Compound & Symmetry & System & Method & Remark & Result & observed \\
\hline
BeZnS$_{2}$ & P-4m2 & +1% [100] uniaxial strain & GGA-PBEsol & - & volume 17 Å³ per atom & - \\
GeSiC2 & R3m & +2.4% biaxial strain in the (0001) plane & PBEsol on HSE06 bands + SOC & doubtful & cross-plane electron mobility (normal to the strained plane, 300 K) 703.8 cm² V⁻¹ s⁻¹; orientation-averaged mobility of holes at room temperature 319.7 cm² V⁻¹ s⁻¹; 300 K average hole mobility in the plane of the applied strain 450.1 cm² V⁻¹ s⁻¹; 300 K hole mobility in the direction normal to the strained plane 59.00 cm² V⁻¹ s⁻¹ & - \\
TiTaB$_{2}$ & P4/mmm & - & GGA-PBEsol & - & formation energy from the elements -0.6 eV atom⁻¹ & - \\
GaBAs2 & R3m & - & PET-OMAD-S (machine-learned potential) & - & VRH shear modulus G 53.45 GPa; Hill-averaged Young's modulus 133.3 GPa; second-order elastic constant C$_{11}$ 155.7 GPa; second-order elastic constant C$_{12}$ 47.66 GPa; second-order elastic constant C$_{13}$ 46.04 GPa; second-order elastic constant C$_{33}$ 204.0 GPa & - \\
BaSrMo2O8 & I-4 & - & DFT-LDA & - & volume 15 Å³ per atom & - \\
Al & Fm-3m & under biaxial strain of +1.6% in the (111) plane & r²SCAN & - & phonon resistivity ρ$_{ph}$ perpendicular to c at room temperature 2.215 μΩ-cm; 300 K lattice-scattering resistivity along c 2.365 μΩ-cm; electron-phonon mass enhancement parameter λ 0.396; electronic mean free path ℓ at room temperature 25.47 nm & unstrained Al (Fm-3m): resistivity = 2.655 μΩ cm (293 K, 99.96% pure), resistivity = 2.8 μΩ cm (293 K), electron–phonon coupling constant = 0.38 (by McMillan's formula, inverted McMillan formula from Tc and the Debye temperature) \\
α-NaN$_{3}$ & - & - & PET-OMat-S (machine-learned potential) & - & formation energy from the elements -0.2 eV atom⁻¹ & NaN3 (R-3m): formation enthalpy = 21.25 kJ/mol (298 K) \\
zinc-blende ZnO & - & - & GGA-PBEsol & - & κ$_{l}$,avg (300 K) 52.20 W/m-K; directionally averaged lattice thermal conductivity at room temperature without isotope scattering 58.63 W/m-K & ZnO (wurtzite, P63mc): thermal conductivity = 0.54 W/(cm K), or 54 W/(m K) (300 K) \\
graphite (C) & P6$_{3}$/mmc & -1.5% [11-20] uniaxial strain & DFT-LDA & - & volume 8 Å³ per atom & unstrained C (P63/mmc): volume = 8.82 Å³/atom (diffraction) \\
YGaN$_{2}$ & P-4m2 & under biaxial strain of +1.5% in the (110) plane & GGA-PBEsol & - & volume 15 Å³ per atom & - \\
AlNi & R-3m & - & GGA-PBEsol & - & formation energy from the elements -0.4 eV atom⁻¹ & AlNi (Pm-3m): formation enthalpy = -118.5 kJ/mol (298 K) \\
Ti$_{4}$V$_{2}$CN & P-3m1 & - & r²SCAN & - & volume 13 Å³ per atom & - \\
CuSe2 & Pa-3 & - & GGA-PBE & - & density of states within about 0.4 eV of the Fermi energy 0.561 states/eV per atom & - \\
WVC$_{2}$ & P-4m2 & - & GGA-PBE & - & computed energy gap 0.0 eV & - \\